hexagonal close-packed Y, at 6 GPa by PBEsol => volume per atom 28 Å³ per atom [lab value: Y (P63/mmc) at ambient pressure: volume 33.01 Å³/atom (diffraction)]
trigonal WTaSe2Te2 (P3m1), at 2 GPa by rev-vdW-DF2 => length of lattice vector a 3.461 Å, c lattice constant 13.12 Å, volumetric mass density 9.490 g/cm3, mean distance to the closest neighbouring atom 2.634 Å, d_min(Se–first shell) 2.563 Å, maximum first-shell Se–neighbour separation r_max 2.584 Å
trigonal CSi3 (P3m1), +2.4% biaxial strain in the (0001) plane, other dimensions held by r2SCAN => mean distance to the closest neighbouring atom 2.064 Å, d_min(C–first shell) 1.910 Å, maximum first-shell C–neighbour separation r_max 2.100 Å
monoclinic ZrSiO4 (P21) by PBE => volumetric mass density 2.884 g/cm3, mean distance to the closest neighbouring atom 1.759 Å, length of lattice vector a 5.990 Å, b 4.251 Å, c lattice constant 8.289 Å, lattice angle β of the conventional cell 90.02 deg [lab value: ZrSiO4 (zircon, I41/amd): density 4.7 g/cm³ (mineral)]
monoclinic ScInAlN3 (scandium indium aluminum nitride) (C2/m) by PET-OMat-S (machine-learned potential) => ΔHf -0.8 eV atom⁻¹
triclinic SbTiNbO6 (P-1), +1% biaxial strain in the (001) plane, other dimensions held by r2SCAN => mh* (harmonic average over directions) 1.083 m_e, elastic strain energy 1.720 meV/atom, average in-plane stress (tensile positive) 2.669 GPa
hexagonal AuGaSSe (P-6m2), on the lattice of InGaSSe by PBE+D3(BJ) => calculated energy band gap 0.0 eV
trigonal Ga2Al4NAs5 (P3m1) by PBEsol => volume per atom 21 Å³ per atom
orthorhombic Ta-W compound TaW (Cmmm) by PBE => density of states at the Fermi level 0.774 states/eV per atom, average vF 6.234 10⁵ m/s
trigonal Sn2GeSe3 (P-3m1), -1.5% biaxial strain in the (10-10) plane by PET-OMAD-S (machine-learned potential) => volume per atom 24 Å³ per atom
Rb2KAlF6 (Fm-3m) by AM05 => conduction-band effective mass 0.50 m_e
MgTi11Si8 (P4/m), +1.6% biaxial strain in the (001) plane by WC => N(E) within ~0.4 eV of EF 0.747 states/eV per atom
orthorhombic MgPb2Se2Te (Imm2), +1.5% biaxial strain in the (010) plane by PBE0@PBE => calculated energy band gap 1.7 eV
orthorhombic ordered Hf0.25Ti0.75O2 (C222), -2% biaxial strain in the (001) plane by GFN1-xTB (tight binding) (remark: doubtful) => conduction-band effective mass 1.14 m_e
orthorhombic Ba2LaAu3O7 (barium lanthanum gold oxide) (Pmmm), on the lattice of Ba2LaCu3O7 by r2SCAN => N(E) within ~0.4 eV of EF 0.097 states/eV per atom
rhombohedral perovskite KNbO3, -2.4% uniaxial strain along [11-20], other dimensions held by PET-OMAD-S (machine-learned potential) (remark: without LO-TO splitting) => maximum zone-center phonon frequency (no LO-TO splitting) 563 1/cm [lab value: unstrained KNbO3 (R3m): highest zone-centre phonon 600 cm⁻¹ (A1(TO) frequency)]
orthorhombic ordered InCl0.5I0.5 (Amm2), -1.5% uniaxial strain along [010] by HSE06@PBE => calculated energy band gap 1.5 eV
cubic BaTiO3 (Pm-3m) by r2SCAN+rVV10 => conduction-band effective mass 0.63 m_e [lab value: BaTiO3 (P4mm): electron mass 6.5 m_e (n-type)]
orthorhombic NbTi3C4 (niobium titanium carbide) (Pmmm), -2.4% biaxial strain in the (001) plane by r2SCAN+rVV10 (remark: doubtful: the k-mesh, or the interpolation on it, may be too coarse) => N(E) within ~0.2 eV of EF 0.219 states/eV per atom
tetragonal Li2NiCuO4 (lithium nickel copper oxide) (I-4m2) by PBEsol => N(E) within ~0.2 eV of EF 0.333 states/eV per atom
cubic Ca-Mg-Nd compound CaMg4Nd (F-43m) by MACE-MPA-0 (machine-learned potential) (remark: not the ground state) => volume per atom 28 Å³ per atom
Ga3P2Sb (I-4m2), on the lattice of Ga3As2Sb by PET-OMat-S (machine-learned potential) => compression modulus 41 GPa
monoclinic Ta-W-Mo compound TaWMo2 (P2/m), -1% biaxial strain in the (001) plane by PET-OMAD-S (machine-learned potential) => volume per atom 16 Å³ per atom
tetragonal ordered Hf0.5Zr0.5O2 (P-4m2), at 3 GPa by PBEsol => length of lattice vector a 3.553 Å, c lattice constant 5.123 Å, volumetric mass density 8.570 g/cm3, mean distance to the closest neighbouring atom 2.061 Å, d_min(O–first shell) 2.056 Å, maximum first-shell O–neighbour separation r_max 2.066 Å